[r2SCAN+rVV10] MoTiNbS6 (space group P3m1), under biaxial strain of +2% in the (0001) plane (remark: doubtful: the average over energy may be far from the value at the Fermi level itself, and can even change the other way): DOS within ~0.2 eV of EF = 0.526 states/eV per atom
[r2SCAN+D3(BJ)] Sb2Ga2Se3Te3 (space group R3m): DOS within ~0.2 eV of EF = 0.105 states/eV per atom
[rVV10] Ni2Fe7 (space group P-3m1), under biaxial strain of +1.2% in the (0001) plane: DOS within ~0.2 eV of EF = 1.139 states/eV per atom, spin polarisation of the electronic states near the Fermi level = -68.17 %, maximum site-projected spin moment = 2.719 μ_B, spin-orbit-induced magnetic anisotropy energy (positive for an easy axis) = -0.018 meV atom⁻¹, MAE per unit volume (positive for easy-axis anisotropy) = -0.243 MJ/m³, orbital contribution to the magnetic moment of the most magnetic element = 0.059 μ_B
[TM] Pd5Mo (space group Cmmm): DOS within ~0.2 eV of EF = 0.876 states/eV per atom
[TASK] Lu3PBi2 (space group P-3m1): DOS within ~0.2 eV of EF = 0.125 states/eV per atom
[GGA-PBEsol] Cu3Pd4Ta2 (space group C2/m): DOS within ~0.2 eV of EF = 0.279 states/eV per atom
[r²SCAN] PbAu (space group P21/m), using the AuSn cell parameters: DOS within ~0.2 eV of EF = 0.360 states/eV per atom, mean carrier speed at the Fermi energy = 10.20 10⁵ m/s
[OFR2] As4Te3 (space group R-3m), +1.6% biaxial strain in the (0001) plane: DOS within ~0.2 eV of EF = 0.068 states/eV per atom
[GGA-PBEsol] hexagonal close-packed Ni, +0.75% shear deformation between [0001] and [1-100]: DOS within ~0.2 eV of EF = 1.965 states/eV per atom, mean carrier speed at the Fermi energy = 2.187 10⁵ m/s, spin polarisation of the electronic states near the Fermi level = -83.28 %, maximum site-projected spin moment = 0.704 μ_B, strain energy = 0.114 meV atom⁻¹, shear stress σs = 0.480 GPa [expt.: unstrained Ni (Fm-3m): ordered moment 0.62 μB (for Ni, neutron scattering)]
[r²SCAN] rock-salt HgSe, external pressure of 4.5 GPa: DOS within ~0.2 eV of EF = 0.471 states/eV per atom, mean carrier speed at the Fermi energy = 6.638 10⁵ m/s
[DFT-LDA] Ru5CrSi4 (space group P4/mmm) (remark: not the ground state): DOS within ~0.2 eV of EF = 0.440 states/eV per atom, maximum site-projected spin moment = 0.000 μ_B
[GGA-PBEsol] Ta4Sc5S (space group I4/mmm) (remark: doubtful): DOS within ~0.2 eV of EF = 0.906 states/eV per atom
[AM05] FeO (space group P63mc), on the lattice of CoO: DOS within ~0.2 eV of EF = 1.214 states/eV per atom, mean carrier speed at the Fermi energy = 1.792 10⁵ m/s, spin polarisation of the electronic states near the Fermi level = -25.56 %, maximum site-projected spin moment = 2.534 μ_B [expt.: FeO (Fm-3m): ordered moment 4.03 μB (for Fe, for the composition Fe₀.₉₉O, at 8 K, by neutron diffraction, on a powder)]
[GGA-PBEsol] CuInSn2O6 (space group R3), +2% uniaxial strain along [11-20] (remark: doubtful: the average over energy may be far from the value at the Fermi level itself, and can even change the other way): DOS within ~0.2 eV of EF = 0.666 states/eV per atom
[HSEsol] Pt4Ni4Ga (space group I4/mmm): DOS within ~0.2 eV of EF = 0.335 states/eV per atom, spin polarisation of the electronic states near the Fermi level = -39.68 %, maximum site-projected spin moment = 0.996 μ_B
[r²SCAN] Al5PtNi2 (space group I4/mmm), on the lattice of Fe5PtNi2: DOS within ~0.2 eV of EF = 0.174 states/eV per atom
[AM05] Sn4CuPt3Ba2 (space group P-4m2), under uniaxial strain of +1.5% in the [001] direction: DOS within ~0.2 eV of EF = 0.509 states/eV per atom
[r²SCAN] Hg4Y2Ba (space group Immm): DOS within ~0.2 eV of EF = 0.692 states/eV per atom
[PBEsol+SOC] Pt3PdNi4 (space group P4mm): DOS within ~0.2 eV of EF = 1.581 states/eV per atom, maximum site-projected spin moment = 0.730 μ_B, maximum absolute local orbital moment = 0.070 μ_B
[r²SCAN] ZrFeMnGe2 (space group I-4m2): DOS within ~0.2 eV of EF = 0.470 states/eV per atom, spin polarisation of the electronic states near the Fermi level = 32.34 %, maximum site-projected spin moment = 3.032 μ_B
[r²SCAN] Ta2V4FeIr (space group Pm), +1% uniaxial strain along [010], other dimensions held: DOS within ~0.2 eV of EF = 0.636 states/eV per atom, strain energy = 2.097 meV atom⁻¹, uniaxial stress (tension positive) = 4.453 GPa
[BEEF-vdW] Hf3Si (space group Cmcm): DOS within ~0.2 eV of EF = 0.607 states/eV per atom
[r²SCAN] Ga3AgZr2 (space group R-3m): DOS within ~0.2 eV of EF = 0.512 states/eV per atom
[GGA-PBEsol] V5Te4 (space group I4/m), +1.5% shear deformation between [001] and [110]: DOS within ~0.2 eV of EF = 0.680 states/eV per atom, spin polarisation of the electronic states near the Fermi level = -5.61 %, maximum site-projected spin moment = 0.107 μ_B, strain energy = 0.596 meV atom⁻¹, shear stress σs = 0.655 GPa